First-principles data

compound & space group & measured & theory & theoretical smallest direct gap [eV] \\
\hline
w-BN & P63mc & BN (hexagonal (layered), P63/mmc): smallest direct gap = 6.42 eV (film, 300 K, photocurrent excitation spectroscopy) & rev-vdW-DF2 & 8.253 \\